First-principles data

Within HSE06+D3, NaGeP (R3m) is found to have a magnetization M of 0.00 μ_B/atom.
Within r2SCAN, N$_8$TeTi$_6$Zr$_2$ (Cmmm) is found to have a cell volume per atom of 13.5 A^3/atom.
Within r2SCAN, ThIr2 (Fd-3m) is found to have a cell volume per atom of 18.8 A^3/atom. As measured, it has a volume of 18.73 Å³/atom (diffraction).
Within r2SCAN+rVV10, against HSE06's band edges, V$_\text{Se}$ in Al$_2$La$_3$Se$_7$ (P3) is found to have a donor level below the CBM of 1.31 eV, an energy of the defect's acceptor level (E$_{VBM}$ = 0) of 1.52 eV and an energy separation between the deepest defect level and the nearest band edge of 0.69 eV.